Calculated properties

With DFT-PBEsol, we obtain for a Ru substitutional on Co (site 6 of 8) in CuNi2Co4 (space group P3m1) (with 12.5% ruthenium) a density of states within about 0.4 eV of the Fermi level of 1.043 states/eV per atom, a spin polarisation near the Fermi level of -49.72 % and a largest spin moment on one atom of 1.746 μB.
With DFT-r2SCAN, we obtain for AlLaGe (space group P63/mmc) a lattice constant a of 4.279 Å and a lattice constant c of 17.94 Å.
With DFT-r2SCAN, we obtain for a neutral N interstitial in Zr5N5O2 (space group C2/m) (supercell size: 36 atoms, reference: pure elements) a formation energy of 2.3 eV.
With DFT-r2SCAN, we obtain for NiRh2LaB (space group P2/m) a lattice constant a of 4.081 Å, a lattice constant b of 4.262 Å and a lattice constant c of 4.263 Å.
With DFT-PBEsol, we obtain for a Zn2CdS3(10-10) slab (space group P31m) (slab thickness = 11.7 Å) a surface energy of 0.4 J/m².
Calculations on a LiRbCl2(100) slab (space group P4/nmm) (slab thickness = 4.7 Å) with DFT-PBEsol yield a surface energy of 0.2 J/m².
Calculations on a neutral O interstitial in Al3Pd3PtGe (space group R3) (32-site supercell) with DFT-HSE06 yield a density of states within about 0.4 eV of the Fermi level of 0.145 states/eV per atom.
Calculations on Sc substituting for Ta (site 2 of 2) in Ta4VMoC4 (space group P-1) (1 in 12) with N12 yield a density of states within about 0.4 eV of the Fermi level of 0.536 states/eV per atom.
Calculations on a neutral missing Te atom (site 3 of 4) in ZnCd3Te4 (space group Pm) (32-site supercell) with DFT-HSE06 yield a calculated widest gap near the Fermi level of 1.898 eV and a calculated gap between filled and empty levels of 1.898 eV.
With r2SCAN+rVV10, we obtain for Al10Co4TiTa (space group C2/m) a density of states within about 0.4 eV of the Fermi level of 0.539 states/eV per atom.
With TM, we obtain for CdPb4S5 (space group I4) a hole mass (harmonic mean over directions) of 0.403 m_e.
Calculations on Mn2WSi (space group P4/mmm) with DFT-HSE06 yield a calculated gap between filled and empty levels of 0.000 eV.
With BLYP, we obtain for P substituting for As in chalcopyrite ZnSnAs2 (space group I-42d) (1 in 16) (remark: doubtful: it includes the strain energy of another functional's geometry) a substitution energy of 0.0 eV.
Calculations on a Cd substitutional on Ca in Cu2CaSr2 (space group P4/mbm) (1 of 6 replaced) with WC yield a density of states within about 0.4 eV of the Fermi level of 0.633 states/eV per atom.
With TASK, we obtain for a two-dimensional (2D) nanosheet of Ga2InTe2Se (space group Cm) (1L nanosheet) an ionization energy of 5.3 eV.
With r2SCAN+rVV10, we obtain for a double perovskite CoFeLa2O6(11-20) slab (space group R-3) (slab thickness = 8.2 Å) a largest spin moment on one atom of 3.835 μB.
With DD-PBE0, we obtain for TeO3 (space group R-3c) an onset of strong absorption (10 per μm) of 4.204 eV, a reflectance at 589 nm of 12.02 %, a refractive index at 589 nm of 2.061, an extinction coefficient at 589 nm of 0.000, a refractive index at 193 nm of 1.883 and an extinction coefficient at 193 nm of 0.837.
Calculations on an Ag2PtMg6(10-10) slab (space group P-3m1) (slab thickness = 4.1 Å) with DFT-HSE06 yield a calculated band gap of 0.0 eV.
With DFT-PBEsol, we obtain for DyPd2Pb (space group Fm-3m) a lattice constant a of 6.784 Å, a density of 12.39 g/cm³, a mean distance to the nearest neighbour of 2.937 Å and a mean distance from Pb to its 8 nearest neighbours of 2.937 Å. Experiment gives DyPd2Pb (Fm-3m) a = 6.76 Å (powder X-ray diffraction).
With r2SCAN+rVV10, we obtain for a CdPb4STe4(11-20) slab (space group R-3m) (slab thickness = 4.4 Å) an ionization energy of 5.1 eV.
Calculations on a Tl3Na2Br5(100) slab (space group C2/m) (slab thickness = 12.7 Å) with HSE03 yield an ionization energy of 6.2 eV.
With r2SCAN-L, we obtain for a Sc substitutional on vanadium in CsCl-type RuV (1 of 16 replaced) (remark: doubtful: it includes the strain energy of another functional's geometry) a substitution energy of -0.9 eV.
With DFT-PBEsol, we obtain for a CrMo(110) slab (space group Pm-3m) (slab thickness = 8.4 Å) a surface energy of 3.2 J/m².
With DFT-HSE06, we obtain for a Zn substitutional on Ga in GaInBa2O5 (space group Ima2) (1 of 4 replaced) (remark: doubtful: it includes the strain energy of another functional's geometry) a substitution energy of 3.6 eV.
With TASK, we obtain for a neutral Ga-on-P antisite defect in AlGa3PAs3 (space group P3m1) (32-site supercell) a calculated widest gap near the Fermi level of 1.010 eV and a calculated gap between filled and empty levels of 0.000 eV.
With DFT-PBEsol, we obtain for an In substitutional on Mo in Pt2Mo3N (space group P4132) (1 of 12 replaced) a calculated gap between filled and empty levels of 0.000 eV.
Calculations on Rb4GaI5 (space group I4) with DFT-PBEsol yield a volume of 46 Å³ per atom.
With DFT-r2SCAN, we obtain for a neutral Ga-on-Ti antisite defect in Ga3Co2Ti3 (space group P31m) (24-site supercell) a mean outward shift of the defect site's first shell of neighbours of 0.002 Å and a largest shift of a host atom of 0.072 Å.
With DFT-PBEsol, we obtain for a VTiTa3C5(110) slab (space group I4mm) (slab thickness = 4.4 Å) a work function of 3.5 eV.
Calculations on a GaSc4C2Sb(11-20) slab (space group P-6m2) (slab thickness = 5.0 Å) with DFT (LDA) (remark: doubtful: it includes the strain energy of another functional's geometry) yield a surface energy of 1.7 J/m².
Calculations on the (100) surface of Zn3SSeTe (space group Imm2) (8.1 Å film) with DFT-PBEsol yield an ionization energy of 5.3 eV.
Calculations on a (001) slab of CoMoGe (slab thickness of about 14 Å, indexed in the ordered cell, Mo atoms nearest the surface replaced with Zr) with DFT-PBEsol yield a magnetic moment of 0.1 μB per atom.